Calculated properties

PET-OMat-S+D3(BJ) (machine-learned potential) run on C4H20B4Cl2N2O6 in P-1, triclinic finished: cell volume per atom = 9.5 Å³ per atom
LDA run on strontium bismuth tin oxide (SrBi2SnO6) in R3, rhombohedral, (10-10) biaxial strain, ε = -0.8% finished: theoretical Eg^dir = 3.188 eV
non-SCC DFTB (tight binding) run on β-tridymite SiO2 in P63/mmc finished: cell volume per atom = 16.2 Å³ per atom [expt.: volume = 15.23 Å³/atom (diffraction)]
r²SCAN run on Ti5Ni3 intermetallic in P4/mmm, tetragonal, (001) biaxial strain, ε = +1.2% finished: a-axis lattice constant = 3.011 Å, c-axis length = 12.64 Å, crystallographic density Dx = 6.018 g cm⁻³, mean nearest-neighbor separation = 2.603 Å, shortest bond length from Ti to its first coordination sphere = 2.555 Å, maximum distance from Ti to its first-shell neighbors = 3.316 Å
r²SCAN run on TiAg2Al in P4/mmm (remark: without LO-TO splitting) finished: top zone-centre optical mode = 241 cm-1
r²SCAN run on Mg1 O1 P1 Sm1 in R-3m, rhombohedral finished: near-Fermi-level density of states (DOS, window half-width ≈ 0.2 eV) = 0.521 states/eV per atom, degree of spin polarisation around EF = 95.92 %, maximum local spin moment = 4.921 Bohr magnetons
PET-OMat-S (machine-learned potential) run on Al1 C2 Si1 Ti4 in P-6m2, hexagonal finished: Voigt–Reuss–Hill shear modulus = 113.0 GPa, polycrystalline Young's modulus (Hill) = 270.2 GPa, second-order elastic constant C11 = 289.4 GPa, second-order elastic constant C12 = 79.74 GPa, second-order elastic constant C13 = 67.48 GPa, second-order elastic constant C33 = 322.3 GPa
r²SCAN run on cesium copper germanide (Cs3CuGe4) in Pmmn, orthorhombic finished: theoretical Eg^dir = 1.235 eV